Computed values

Calculations on MgZnO2 (F-43m) with HSE06 yield a calculated lowest direct bandgap of 3.50 eV. When MgZnO2 (alloy, P63mc) is measured, the band gap is 4.5 eV (film).